TaZn (P4/nmm) by BLYP → heat of formation 0.13 eV/atom
B<sub>4</sub>CrV (Pmma), lattice fixed to that of VWB<sub>4</sub> by DFT (PBEsol) → magnetization M 0.23 μB per atom
C<sub>3</sub>H<sub>6</sub>N<sub>10</sub>O<sub>3</sub> (P1) by HSE06+D3(BJ) (remark: doubtful) → electron effective mass m* 6.32 m₀
Hg<sub>2</sub>P<sub>3</sub>SbSn<sub>2</sub> (C2) by DFT (r2SCAN) → heat of formation 0.03 eV/atom
Ti2Au4Cd3 (P-3m1) by DFT (r2SCAN) → density of states N(E) averaged over approximately E<sub>F</sub> ± 0.2 eV 0.614 states/eV per atom
GeRhS (P2<sub>1</sub>/c) by DFT (PBEsol) (remark: doubtful: so small a gap may close between the k-points) → median optical transition energy 2.431 eV
PdNb2Se6 (C2/m) by r2SCAN+D3(BJ) → d<sub>min</sub>(Nb–first shell) 2.577 Å, d<sub>max</sub> from Nb to its first coordination shell 2.641 Å
Cu<sub>6</sub>InV (P4/mmm) by DFT (r2SCAN) (remark: not the ground state) → volume per atom 13.1 Å³ per atom
HfS<sub>2</sub>Se<sub>2</sub>V (P-3m1) by rev-vdW-DF2 → volume per atom 21.0 Å³ per atom
Ga<sub>2</sub>MgTe<sub>4</sub> (Aem2) by AM05 → calculated band gap E<sub>g</sub> 1.04 eV
Se<sub>2</sub>SnSr (P4/mmm) by MACE-MPA-0 (machine-learned potential) → heat of formation -1.25 eV/atom
CBrN (P4/nmm) by rVV10 → electron effective mass m* 0.67 m₀
NdAs2O4Cl (P4/mmm) by BEEF-vdW → magnetization M 0.37 μB per atom
ZrRuSi (P-62m), +3% uniaxial strain along [11-20] by WC → density of states N(E) averaged over approximately E<sub>F</sub> ± 0.2 eV 0.499 states/eV per atom
MoAl5 (P6322) by hybrid DFT (HSE06) → calculated band gap E<sub>g</sub> 0.00 eV
GeMn<sub>6</sub>Si<sub>3</sub> (R3m), under 6 GPa by DFT (PBEsol) → magnetization M 0.58 μB per atom
1T-Se<sub>2</sub>Ti, under 0.5 GPa by r2SCAN+rVV10 → density of states N(E) averaged over approximately E<sub>F</sub> ± 0.2 eV 0.227 states/eV per atom, mean Fermi speed 3.246 10⁵ m/s
BiO<sub>3</sub>Y (P-3m1) by MACE-MPA-0 (machine-learned potential) → volume per atom 14.8 Å³ per atom
C<sub>2</sub>H<sub>5</sub>F<sub>6</sub>N<sub>2</sub>Sb (P2<sub>1</sub>/c) by r2SCAN+D3(BJ) → volume per atom 10.8 Å³ per atom [expt.: volume 11.39 Å³/atom (143 K, diffraction)]
Mn2SnSe4 (I-42m), on the lattice of Mn2GeSe4 by MVS → largest single-site spin moment (m<sub>max</sub>) 4.221 μ_B
Ag2ZnCl4 (C2) by SevenNet-0 (machine-learned potential) → volume per atom 27.8 Å³ per atom
PtZn<sub>3</sub> (I4/mmm) by DFT (PBEsol) → volume per atom 13.7 Å³ per atom
AlNb<sub>2</sub>Pt<sub>4</sub>Ti (R-3m) by DFT (PBEsol) (remark: doubtful: the cell is unstable against strain in DFT) → C<sub>11</sub> 301.8 GPa, C<sub>12</sub> 238.2 GPa, C<sub>13</sub> 121.7 GPa, C<sub>33</sub> 351.1 GPa, C<sub>44</sub> 28.46 GPa
Au<sub>2</sub>Ge<sub>7</sub>La<sub>4</sub>Ni<sub>6</sub>Si (I-42m), under biaxial strain of +1% in the (001) plane by PET-OMAD-S (machine-learned potential) → volume per atom 17.4 Å³ per atom
CaCu<sub>2</sub>Se<sub>2</sub> (P-3m1), lattice fixed to that of CaCu<sub>2</sub>S<sub>2</sub> by hybrid DFT (HSE06) → mean nearest-neighbour distance 2.491 Å, ⟨d<sub>NN</sub>⟩ (Se site, 4-fold coordination) 2.418 Å
Cd<sub>2</sub>PtY<sub>3</sub> (P-3m1) by DFT (r2SCAN) → volume per atom 24.0 Å³ per atom
B<sub>6</sub>MgTi<sub>2</sub> (P6/mmm) by AM05 (remark: doubtful: it includes the strain energy of another functional's geometry) → heat of formation -0.74 eV/atom
Mn2Pb (P-62m) by MACE-MPA-0 (machine-learned potential) (remark: without LO-TO splitting) → ω<sub>max</sub>(Γ) 183 cm^-1
Cd4SnS5 (R-3m) by MACE-MPA-0 (machine-learned potential) → lowest zone-center optical phonon frequency (negative if imaginary) 42.64 cm^-1
Hg<sub>5</sub>MgSe<sub>2</sub>Te<sub>4</sub> (P3m1) by DFT (PBEsol) → theoretical density 7.223 g/cc, mean nearest-neighbour distance 2.745 Å, a-axis lattice constant 4.509 Å, ⟨d<sub>NN</sub>⟩ (Hg site, 4-fold coordination) 2.763 Å
ReRuFeAl (F-43m) by PBEsol+SOC → magnetization M 0.40 μB per atom
C<sub>2</sub>CoGd (Cc) by SevenNet-l3i5 (machine-learned potential) (remark: without LO-TO splitting) → ω<sub>max</sub>(Γ) 1305 cm^-1